First-principles data

At the HSEsol level, wurtzite cuprous hydride shows an elastic tensor component C33 of 169 GPa, an elastic tensor component C44 of 42.0 GPa and an elastic tensor component C66 of 38.3 GPa.
According to PBEsol, Ca4Al6WO16 (I-43m) has an elastic tensor component C33 of 108 GPa, an elastic tensor component C44 of 51.9 GPa and an elastic tensor component C66 of 51.9 GPa.
At the HSE06+D3, on the crystal relaxed again in that level, trippkeite (copper(II) metaarsenite) (remark: relaxed again to a volume 8% smaller than its ground state's) shows an elastic tensor component C33 of 176 GPa, an elastic tensor component C44 of 19.2 GPa and an elastic tensor component C66 of 31.4 GPa.
At the r2SCAN+D4 level, perovskite KMgF3 (Pm-3m) shows an elastic tensor component C33 of 152 GPa, an elastic tensor component C44 of 50.7 GPa and an elastic tensor component C66 of 50.7 GPa. When it is measured, the C44 is 49.83 GPa.
At the vdW-DF2 level, YAB (yttrium aluminium borate) (R32) shows an elastic tensor component C33 of 249 GPa, an elastic tensor component C44 of 68.7 GPa and an elastic tensor component C66 of 95.4 GPa. When it is measured, the C33 is 270.9 GPa (295 K, ultrasonic pulse-echo) and the C44 is 74.9 GPa (295 K, ultrasonic pulse-echo).
At the RPBE level, reedmergnerite (BNaO₈Si₃) shows an elastic tensor component C33 of 100 GPa, an elastic tensor component C44 of 54.5 GPa and an elastic tensor component C66 of 33.1 GPa.
At the optB88-vdW level, AlC₃Ta₄ MAX phase shows an elastic tensor component C33 of 370 GPa, an elastic tensor component C44 of 170 GPa and an elastic tensor component C66 of 145 GPa.
At the optB88-vdW level, pyrite-type PtSb2 (Pa-3) shows an elastic tensor component C33 of 205 GPa, an elastic tensor component C44 of 42.5 GPa and an elastic tensor component C66 of 42.5 GPa. Measurements on PtSb2 (Pa-3) find a C44 of 59 GPa (pyrite, single crystal, 298 K, ultrasonic pulse-echo).
At the r2SCANh level, rock salt strontium monotelluride (Fm-3m) shows an elastic tensor component C33 of 82.5 GPa, an elastic tensor component C44 of 16.6 GPa and an elastic tensor component C66 of 16.6 GPa.
According to AM05, cubic RbBH4 (F-43m) has an elastic tensor component C33 of 24.9 GPa, an elastic tensor component C44 of 5.4 GPa and an elastic tensor component C66 of 5.4 GPa.
According to revPBE, delafossite palladium cobalt oxide has an elastic tensor component C33 of 470 GPa, an elastic tensor component C44 of 56.6 GPa and an elastic tensor component C66 of 90.0 GPa.
According to vdW-DF3-opt2, AlSb (F-43m) has an elastic tensor component C33 of 78.3 GPa, an elastic tensor component C44 of 37.6 GPa and an elastic tensor component C66 of 37.6 GPa. In the lab, it shows a C44 of 41.55 GPa (sphalerite, 300 K, ultrasonic wave propagation).